| formula | theory | longitudinal speed of sound [km/s] | transverse speed of sound [km/s] | Debye temperature [K] | experimental value |
|---|---|---|---|---|---|
| cubic ZnS | PBE+D3 | 5.39 | 2.83 | 346 | longitudinal speed of sound = 5.38 km/s (sphalerite, isotropic polycrystal average), transverse speed of sound = 2.78 km/s (from the shear modulus and density), Debye temperature = 310 K (sphalerite) |